crystal & symmetry & system & theory & result & experiment \\
\hline
LiGaSn & Fmmm & - & r2SCAN & V/N 21.8 Å^3/atom & - \\
Nb9Fe2Ru & C2/m & -1% biaxial strain in the (001) plane & r2SCAN+SOC & V/N 16.1 Å^3/atom & - \\
Ga3AlP2Sb2 & R3m & +1.2% uniaxial strain along [11-20] & PET-OMAD-S (machine-learned potential) & energy relative to the unstrained structure 0.835 meV per atom; tension-positive uniaxial stress 0.916 GPa & - \\
SrCa3S4 & P4/mmm & +1.5% uniaxial strain along [110] & r2SCAN & ε(0) 11.8 & - \\
CrRh4CuGa2 & P4/mmm & - & PBEsol & bulk modulus B0 223 GPa & - \\
ZrIrAgIn & F-43m & - & SCAN & electronic DOS in a window of about ±0.2 eV centered on the Fermi energy 0.659 states/eV per atom; average electron speed at the Fermi level 4.073 10⁵ m/s & - \\
VCo & Pm-3m & - & HSE06 & net spin moment 1.01 μB/atom & - \\
Sc2RuAg2 & I4/mmm & - & PBEsol & electronic DOS in a window of about ±0.4 eV centered on the Fermi energy 0.418 states/eV per atom & - \\
Sr2MgSb2 & Cmc21 & -1.6% uniaxial strain along [001] & PET-MAD-S 1.6 (machine-learned potential) & energy relative to the unstrained structure 0.722 meV per atom; tension-positive uniaxial stress -0.413 GPa & - \\
KAgTe & P4/nmm & - & PBEsol & V/N 29.3 Å^3/atom & - \\
B2 PdAl & Pm-3m & - & r2SCAN & c44 92.31 GPa; VRH Poisson's ratio 0.346; vL (polycrystal) 5.678 km/s; polycrystalline transverse sound velocity 2.752 km/s; elastic-constant Debye temperature TD 380.1 K & - \\
8H-SiC & P63mc & +1.5% uniaxial strain along [1-100] & r2SCAN & lowest q = 0 optical phonon frequency ν_opt (minus sign if imaginary) 114.0 cm^-1; relative permittivity εr (electronic contribution, averaged over directions) 6.623; zero-frequency electronic refractive index (directional average) 2.574 & unstrained SiC (phase not stated): electronic permittivity = 6.52 (300 K), refractive index = 2.68 \\
LaLuTa2O8 & C2 & - & PBEsol & relative permittivity εr (electronic contribution, averaged over directions) 4.794; zero-frequency electronic refractive index (directional average) 2.189 & - \\
BaYAgSSe2 & Cmcm & - & optB86b-vdW & calculated band gap 1.26 eV & - \\
LiBa2CuSb2 & P-6m2 & - & HSE12s & calculated smallest valence-to-conduction band gap at the same k-point 0.978 eV & - \\
marcasite iron(II) disulfide & - & at 8 GPa & PBEsol+DMFT & calculated band gap 1.01 eV & - \\
Ti2VCN2 & Cm & - & PBEsol & mean bond length between the Ti site and its 6 nearest neighbours 2.136 Å & - \\
IrAsTe & P213 & - & PBEsol & lowest q = 0 optical phonon frequency ν_opt (minus sign if imaginary) 100.2 cm^-1; orientation-averaged phonon thermal conductivity at 300 K 22.37 W/(m·K); isotopically pure lattice thermal conductivity κ_pure at 300 K, averaged over x, y and z 22.95 W/(m·K) & - \\
KNa2As & Fm-3m & on the lattice of KNa2Sb & r2SCAN & average nearest-neighbor distance ⟨dNN⟩ 3.338 Å; mean bond length between the As site and its 8 nearest neighbours 3.338 Å & - \\
TiV4W & F-43m & - & MACE-MPA-0 (machine-learned potential) & lowest q = 0 optical phonon frequency ν_opt (minus sign if imaginary) 99.46 cm^-1 & - \\
NaFeS3 & R-3 & - & WC & lowest q = 0 optical phonon frequency ν_opt (minus sign if imaginary) 63.12 cm^-1 & - \\
Cs2NaInI4 & P2/m & +3% biaxial strain in the (001) plane & r2SCAN & unit cell dimension a 9.148 Å; unit cell dimension b 5.238 Å; unit cell dimension c 8.706 Å; density 3.861 g/cm³; average nearest-neighbor distance ⟨dNN⟩ 3.537 Å; minimum first-shell distance around In 3.544 Å & - \\
modified spinel magnesium orthosilicate & - & - & SevenNet-l3i5 (machine-learned potential) & V/N 10.0 Å^3/atom & volume = 9.61 Å³/atom (diffraction) \\
InAl4NAs4 & R3m & - & HSE06 & calculated band gap 0.50 eV & - \\